1. AgAl5S8 (space group R-3m): DFT-r2SCAN E_form -1.05 eV atom⁻¹
2. Ta3RhB4 (space group Pmmm), no spin: DFT-PBE E_form -0.70 eV atom⁻¹
3. dwornikite (NiSO4·H2O): r2SCAN+U calculated minimum vertical gap between the valence and conduction bands 4.35 eV
4. gadolinium oxide hydroxide (GdO(OH)) (space group Pmn2_1): DFT-r2SCAN calculated bandgap energy 4.34 eV
5. thallous chloride (TlCl) (space group P6_3/mmc): r2SCAN+rVV10 calculated bandgap energy 2.35 eV; vs observed: TlCl (Pm-3m): band gap = 3.2 eV (single crystal, luminescence excitation spectra)
6. CaPt2Ge2 (space group P4/nmm): DFT-r2SCAN crystallographic density Dx 10.20 g/cc, cohesive energy 5.07 eV atom⁻¹, electronic density of states at the Fermi level N(EF) 0.42 per eV per atom
7. Ta5As4 (space group I4/m): DFT-PBE E_form -0.52 eV atom⁻¹
8. LiBa2Sb (space group Fm-3m): DFT-HSE06 calculated bandgap energy 0.00 eV
9. Ti4SiSb2 (space group I4/mcm): DFT-PBE atomic volume 18.6 Å³/atom
10. zirconium boride (ZrB2) (space group Pm-3m): DFT-r2SCAN crystallographic density Dx 5.59 g/cc, ΔE vs. competing phases 1146 meV per atom, cohesive energy 5.94 eV atom⁻¹, electronic density of states at the Fermi level N(EF) 0.41 per eV per atom; vs observed: ZrB2 (AlB2 type, P6/mmm): density = 6.09 g/cm³ (X-ray density); ZrB2 (P6/mmm): cohesive energy = 484.15 kcal/mol (derived from the formation enthalpy)
11. cubic sodium tetrathioantimonate: G0W0 with spin-orbit coupling calculated bandgap energy 3.85 eV
12. Tl7O2F3 (space group R3m): HSE06+D3 E_form -0.97 eV atom⁻¹